First-principles data

According to PET-OMAD-S (machine-learned potential), HfTi2Cu4Si4 in Imm2 has a Voigt–Reuss–Hill shear modulus of 73.28 GPa, a Young's modulus E in the Hill approximation of 188.1 GPa, a highest Γ-point phonon frequency of the simulation cell of 415.8 cm⁻¹, an E_mix (ref. Hf3Cu4Si4 and Ti3Cu4Si4, both Immm) of 9.507 meV atom⁻¹, a Poisson's ratio (Voigt–Reuss–Hill average) of 0.284 and a longitudinal wave speed cL in a polycrystal of 5.867 km/s.

At the r²SCAN level, the (100) face of tetragonal Ni6PdPt2 in #136 (15.3 Å thin film) shows a work function Φ of 4.63 eV.

According to HSE, a P atom occupying a Ge lattice site (PGe) (site 1 of 11) in monoclinic SnGe11 in #6 (1 of 44 replaced) (remark: doubtful: it includes the strain energy of another functional's geometry) has a substitution energy E_sub of 0.67 eV.

At the GAM level, hexagonal BiSrK in #194 (remark: doubtful) shows an ε∞ (isotropic average) of 27.00 and a zero-frequency electronic refractive index (directional average) of 5.196.

At the r²SCAN level, the (110) surface of Co7Ga3 in C2/m (7.6 Å film) shows a density of states within about 0.2 eV of the Fermi energy of 0.555 states/eV per atom, a spin polarisation of the electronic states near the Fermi level of -50.93 % and a largest local spin magnetic moment μ_spin of 2.177 μB.

According to r²SCAN, trigonal Al3Ga3P5Sb in #156 has a length of lattice vector a of 3.931 Å and a unit-cell edge length c of 19.47 Å.

According to GGA-PBEsol, a neutral interstitial O atom (O_i) in hexagonal ScSe in #194 (36-site supercell) has a density of states within about 0.4 eV of the Fermi energy of 0.606 states/eV per atom.

According to r²SCAN, the (100) face of tetragonal CoYSi in #129 (7.8 Å thin film) has a density of states within about 0.2 eV of the Fermi energy of 0.585 states/eV per atom.

According to Stillinger-Weber (force field), cubic Zn4Te3S in #215 has a mean atomic volume of 26.1 Å³/atom.

According to GGA-PBEsol, orthorhombic AgAu2Y3CdMg2 in #38 has a bulk modulus K of 78 GPa.

At the vdW-DF-C09 level, a neutral Cu vacancy in NbVCu2Ge4 in P4mm (32-atom cell, from the pure elements) (remark: doubtful: it includes the strain energy of another functional's geometry) shows a ΔEf of 0.72 eV.

According to r²SCAN, the (100) face of monoclinic Cu4Au2Pt3 in #12 (12.0 Å thin film) (remark: doubtful) has a density of states within about 0.2 eV of the Fermi energy of 0.445 states/eV per atom.

At the HSE level, the (100) surface of Fe2PdAl2B2 in Cmmm (4.3 Å film) shows a net magnetic moment μ of 0.73 μB/atom.

At the HSE level, hexagonal SnRuMg2 in #194 (remark: doubtful: it includes the strain energy of another functional's geometry) shows an E_form of -0.22 eV per atom.

According to GGA-PBEsol, a Li atom occupying a Co lattice site (LiCo) in monoclinic WCoGdNaO6 in #4 (1 of 4 replaced) has a length of lattice vector a of 5.342 Å, a unit cell dimension b of 5.476 Å, a unit-cell edge length c of 7.742 Å, a mean distance between the dopant and its 6 nearest neighbours of 2.103 Å and a relative variation of the volume per atom of 0.128 %.

At the GGA-PBEsol level, a P atom occupying a S lattice site (PS) (site 1 of 3) in hexagonal LuLa3BeS7 in #173 (1 of 14 replaced) shows a largest local spin magnetic moment μ_spin of 0.254 μB.

According to rev-vdW-DF2, TaGaOCl4 in P1 has a mean atomic volume of 22.9 Å³/atom.

According to HISS, the (001) face of monoclinic In2Ba2O5 in #12 (11.9 Å thin film) has an E_vac − E_CBM of 2.90 eV.

According to DFT-LDA, a neutral Si antisite on the Ni site (SiNi) in trigonal Ni2CoTi2Si4 in #164 (vs. pure elements, 36 atoms/cell) (remark: doubtful: it includes the strain energy of another functional's geometry) has a ΔEf of 1.83 eV.

According to optB88-vdW, a neutral Ga vacancy in AgCu2GaS4 in Pmn21 (32-atom cell, from the pure elements) (remark: doubtful: it includes the strain energy of another functional's geometry) has a ΔEf of 3.54 eV.

According to WC, hexagonal MoSi2 has a calculated HOMO-LUMO gap of 0.041 eV.

According to MACE-MPA-0 (machine-learned potential), monoclinic MgCa3B16 in #6 has a Voigt–Reuss–Hill shear modulus of 99.66 GPa, a Young's modulus E in the Hill approximation of 246.8 GPa, a highest Γ-point phonon frequency of the simulation cell of 1010 cm⁻¹, an E_mix (ref. MgB4 and CaB4, both Pnma) of 5.031 meV atom⁻¹, a Poisson's ratio (Voigt–Reuss–Hill average) of 0.238 and a longitudinal wave speed cL in a polycrystal of 10.25 km/s.

According to HSE, a Bi atom occupying a Nb lattice site (BiNb) in orthorhombic NbLa3O7 in #63 (1 of 4 replaced) has a substitution energy E_sub of 7.34 eV.

At the HSE level, a neutral In antisite on the Al site (InAl) in tetragonal Al2GaInN4 in #121 (vs. pure elements, 40 atoms/cell) shows a ΔEf of 3.31 eV.

According to r²SCAN, the (110) face of cubic Ag2YLa in #225 (13.0 Å thin film) has a mean nearest-neighbour (NN) spacing of 3.109 Å, a slab thickness between the outermost nuclei of 10.92 Å and a minimum interatomic distance of 3.058 Å.

According to PET-OMAD-S+D3(BJ) (machine-learned potential), tetragonal CdLiAgSiSe4 in #82 has a C44 of 14.31 GPa, a highest Γ-point phonon frequency of the simulation cell of 432.1 cm⁻¹, a Poisson's ratio (Voigt–Reuss–Hill average) of 0.372, a longitudinal wave speed cL in a polycrystal of 3.642 km/s, a speed of sound (shear waves, polycrystal) of 1.644 km/s and an elastic-constant Debye temperature TD of 193.8 K.

According to HSE, a film with its surfaces parallel to the (001) planes of TaMgGe (thickness t ≈ 14 Å (ordered-cell indices), Al substitution at the outermost Mg sites) has a calculated bandgap energy of 0.00 eV.

According to PBEsol+U+SOC, monoclinic AlCrSe3 in #11 has a net magnetic moment μ of 0.60 μB/atom.

At the PET-OMat-S (machine-learned potential) level, the (001) surface of Ti3Ga in Pmmn (10.2 Å film) shows a surface energy γ of 1.66 J/m2.

According to HSE, the (001) face of tetragonal PtIr in #141 (7.8 Å thin film) has a work function Φ of 5.74 eV.

According to GGA-PBEsol, the (100) face of PbFCl-type CeOCl in #129 (4.0 Å thin film) has a calculated bandgap energy of 0.00 eV. Experimentally, bulk CeOCl (P4/nmm) has a band gap of 3.05 eV (optical).

At the optB86b-vdW level, a neutral Nb vacancy (site 3 of 5) in Nb12Al3Sn in Pmmm (32-atom cell, from the pure elements) (remark: doubtful: it includes the strain energy of another functional's geometry) shows a ΔEf of 2.31 eV.